Computed values

Calculations on CdI2-type hafnium diselenide ((0001) plane strained biaxially by +0.5%) with vdW-DF2 yield an electron effective mass of 0.61 m_e.
Calculations on Ga₂TeS (space group Ima2, #46) (+1.5% biaxial strain parallel to (001), zero out-of-plane strain) with PET-OMat-S (machine-learned potential) yield a strain energy of 2.290 meV per atom and a half-trace of the in-plane stress tensor (compression negative) of 0.878 GPa.
Calculations on wurtzite mercuric sulfide with PBE0 yield a calculated E_gap of 1.1 eV. In the lab, HgS (trigonal) shows a band gap of 2.0 eV (approximate value).
Calculations on InAlAsP (space group Pmm2, #25) (-2% [100] uniaxial strain) with PBE yield a volume of 25 Å³ per atom.
With LDA, we obtain for rock-salt TiN (space group Fm-3m) an elastic stiffness c44 of 170.6 GPa, a Poisson's ratio (Voigt–Reuss–Hill average) of 0.236, a polycrystalline longitudinal elastic wave velocity v_l of 10.33 km/s, an aggregate shear-wave velocity V_S of 6.069 km/s and an elastic-constant Debye temperature T_D of 958.1 K. As measured, it has a C44 of 163 GPa (cubic), a Poisson's ratio of 0.19 (polycrystal, 298 K), a longitudinal speed of sound of 9.4 km/s (Brillouin scattering), a transverse speed of sound of 5.72 km/s (Brillouin scattering) and a Debye temperature of 650 K.
With r2SCAN, we obtain for In₆Se₇ (space group P2₁/m, #11) (-1% [100] uniaxial strain) a largest Se–ligand distance in the first coordination shell of 3.156 Å and a ⟨ε_⊥⟩ of 0.312 %.
With SevenNet-l3i5 (machine-learned potential), we obtain for CdZn₃S₂Se₂ (space group P3m1, #156) an isotropic shear modulus μ (Hill approximation) of 20.09 GPa, a Young's modulus (Voigt–Reuss–Hill average) of 54.01 GPa, an elastic stiffness c11 of 82.61 GPa, an elastic stiffness c12 of 45.16 GPa, an elastic stiffness c13 of 39.07 GPa and an elastic stiffness c33 of 110.5 GPa.
Calculations on LiAg₂ (space group P-3m1, #164) with PBE+D3(BJ) yield a volume of 16 Å³ per atom.
With PBE, we obtain for beta-lead difluoride ((001) plane strained biaxially by +2.4%) a calculated minimum vertical band gap of 4.442 eV. Experimentally, unstrained PbF2 (CaF2 type, Fm-3m) has a band gap of 5.0 eV (approximate).
With SCAN, we obtain for AuCuSn₂ (space group C2/m, #12) a volume of 20 Å³ per atom.
With rev-vdW-DF2, we obtain for indium(I) bromide (space group Cmcm, #63) (+2% [100] uniaxial strain) a largest In–ligand distance in the first coordination shell of 3.885 Å and a ⟨ε_⊥⟩ of -0.758 %.
Calculations on cubic potassium niobium oxide with PET-OMat-S+D3(BJ) (machine-learned potential) yield a volume of 13 Å³ per atom. When KNbO3 (P4mm) is measured, the volume is 12.98 Å³/atom (diffraction).
Calculations on MnCo₇ (space group Cmm2, #35) with r2SCAN yield a DOS near E_F (about ±0.2 eV) of 0.889 states/eV per atom, a spin polarisation near the Fermi level of -69.91 % and a maximum site-projected spin moment of 3.379 μ_B.
Calculations on Ga3Al3N5As (space group Cm) with PET-OMAD-S (machine-learned potential) (remark: without LO-TO splitting) yield a highest phonon wavenumber at q = 0 (without LO–TO splitting) of 753 cm^-1.
With PBEsol, we obtain for Hf₂TiC₃ (space group I4/mmm, #139) a lowest zone-center optical phonon frequency (negative if imaginary) of 137.0 cm^-1.
With PBE, we obtain for 6H-silicon carbide (space group P6₃mc, #186) ((0001) plane strained biaxially by +0.5%) a lowest zone-center optical phonon frequency (negative if imaginary) of 140.9 cm^-1, a one-third of the trace of the high-frequency dielectric tensor of 7.136, a directionally averaged long-wavelength refractive index of 2.671 and a birefringence Δn (n_e − n_o) of 0.036. As measured, unstrained SiC (6-layer polytype, P63mc) has a size of the birefringence of 0.043 (at 589 nm, Thibault's sodium-light value). As measured, unstrained SiC (6H, P63mc) has an electronic permittivity of 6.7 (300 K) and a refractive index of 2.6 (visible range).